Computed values

Ge$_{2}$Si(100) slab in Imma, 5.9 Å film with H-terminated surfaces | DFT-r2SCAN | calculated smallest direct gap 1.744 eV
ordered Hf$_{0.5}$Zr$_{0.5}$O$_{2}$(010) slab in P2$_{1}$/m, 3.6 Å thick | HSE06@PBE | calculated smallest direct gap 5.495 eV
In$_{2}$AlAs$_{3}$(010) slab in Cc, 6.4 Å thick | DFT-PBEsol | calculated smallest direct gap 0.774 eV
2H-SiC(10$\bar{1}$0) slab in P6$_{3}$mc, 13.3 Å film with H-terminated surfaces | DFT-PBEsol | calculated smallest direct gap 2.827 eV [observed: bulk SiC (cubic, F-43m): smallest direct gap 6.0 eV (300 K)]
ordered SnS$_{0.5}$Se$_{0.5}$(100) slab in Pmn2$_{1}$, 8.2 Å thick | DFT-PBEsol | calculated smallest direct gap 0.986 eV
YF$_{3}$(010) slab in Pnma, 10.4 Å thick | DFT-PBE | calculated smallest direct gap 7.179 eV
ordered W$_{0.75}$Mo$_{0.25}$S$_{2}$ in Cm, 2D form, 1-layer | DFT-HSE06 | calculated smallest direct gap 2.461 eV [observed: W0.75Mo0.25S2 (alloy, P63/mmc): band gap 2.27 eV (1 layer, 300 K, scanning tunnelling spectroscopy)]
SnO2 in P3221, (0001) surface, 10.6 Å film | SCAN | calculated smallest direct gap 2.083 eV [observed: bulk SnO2 (rutile, P42/mnm): band gap 3.5 eV]
HgMg3S2Se2 in P3m1, (11-20) surface, 4.1 Å film | DFT (LDA) | calculated smallest direct gap 2.575 eV
β-TaNO(010) slab in P2$_{1}$/c, 10.1 Å thick | BLYP | calculated smallest direct gap 0.717 eV [observed: bulk TaNO (P21/c): smallest direct gap 2.67 eV (powder, optical)]
In3NPAs in Cm, (010) surface, 8.1 Å film | HSE06+D3(BJ) | calculated smallest direct gap 1.587 eV
MgZnSSe in P3m1, (11-20) surface, 4.0 Å film | HSE06@PBE | calculated smallest direct gap 4.050 eV
MgV2O6 in C2/m | DFT-PBEsol | calculated smallest direct gap 2.696 eV
ordered Sr$_{0.5}$Ca$_{0.5}$Br$_{2}$(11$\bar{2}$0) slab in R$\bar{3}$m, 5.2 Å thick | HSE06@PBE | calculated smallest direct gap 4.997 eV
Mg2Si in Fm-3m, (111) surface, 11.0 Å film | RPBE | calculated smallest direct gap 1.392 eV [observed: bulk Mg2Si (Fm-3m): smallest direct gap 2.17 eV (roughly, at 77 K, by reflectivity)]
LiCaN(010) slab in Pnma, 5.4 Å thick | HSE06@PBE | calculated smallest direct gap 1.556 eV
BAl2P2As in Imm2, (100) surface, 9.2 Å film | DFT-PBEsol | calculated smallest direct gap 0.991 eV
PbSe in Cmcm, 2D form, 1-layer | DFT (LDA) | calculated smallest direct gap 1.244 eV [observed: bulk PbSe (rocksalt, Fm-3m): smallest direct gap 0.29 eV (300 K, direct)]
Ge2Bi2Se5 in P-3m1, sheet, 2 layers | r2SCAN+rVV10 | calculated smallest direct gap 0.688 eV
tetragonal SrHfO$_{3}$(100) slab in I4/mcm, 8.6 Å thick | HSE06@PBE | calculated smallest direct gap 5.301 eV [observed: SrHfO3 (Pnma): band gap 6.1 eV (film, spectroscopic ellipsometry)]
WO$_{2}$ in P6$_{3}$/mmc, 2D form, 4 monolayers | PBE0@PBE | calculated smallest direct gap 2.994 eV
MoSeTe in P6$_{3}$mc, 2D form, 2 monolayers | HSE06@PBE | calculated smallest direct gap 1.170 eV
NbSiC$_{2}$(11$\bar{2}$0) slab in R3m, 6.4 Å thick | r2SCAN+rVV10 (remark: doubtful: the gap is so narrow that the bands may be crossed or inverted) | calculated smallest direct gap 0.340 eV
ordered Ge$_{0.75}$Si$_{0.25}$(11$\bar{2}$0) slab in R3m, 5.9 Å film with H-terminated surfaces | PBE+D3 | calculated smallest direct gap 1.631 eV
HfZrSSe3 in Pm, sheet, 1 layer | HSE06@PBE | calculated smallest direct gap 1.412 eV
BAs in P$\bar{6}$m2, 2D form, 1-layer | DFT-r2SCAN | calculated smallest direct gap 0.990 eV [observed: bulk BAs (zinc blende, F-43m): smallest direct gap 4.12 eV (300 K, spectroscopic ellipsometry)]
ordered InSe$_{0.5}$S$_{0.5}$ in R3m, 2D form, 3 monolayers | optB88-vdW | calculated smallest direct gap 0.968 eV
TiGeO$_{4}$ in Cmmm | PW91 | calculated smallest direct gap 1.203 eV
cubic K$_{2}$PtBr$_{6}$(111) slab in Fm$\bar{3}$m, 11.5 Å thick | DFT-r2SCAN | calculated smallest direct gap 1.592 eV
Bi$_{2}$InSbTe$_{3}$Se$_{3}$ in Cm, 2D form, 1-layer | r2SCAN+rVV10 | calculated smallest direct gap 1.282 eV
Al$_{2}$CS(11$\bar{2}$0) slab in R3m, 3.4 Å thick | HSEsol | calculated smallest direct gap 2.625 eV
tetragonal BaO$_{2}$(001) slab, 13.8 Å thick | MS2 | calculated smallest direct gap 2.747 eV